K3TaO8 (I-42m): calculated and measured properties

Lattice constant c. In the lab it is 7.893 Å (powder X-ray diffraction) and 7.9 Å (K3CrO8 type). Calculations give 7.762 Å with r²SCAN and 7.787 Å with PBEsol.

Highest zone-center phonon (calculated without LO-TO splitting). Measurements give 833 cm⁻¹ (powder, room-temperature Raman). Calculations give 902.8 cm⁻¹ with PBEsol, 901 cm⁻¹ with r²SCAN and 905.3 cm⁻¹ with r2SCAN+D3(BJ)-ATM.

Lattice constant a. Measurements give 6.8 Å (powder X-ray diffraction) and 6.79 Å (K3CrO8 type). Calculations give 6.817 Å with r²SCAN and 6.796 Å with PBEsol.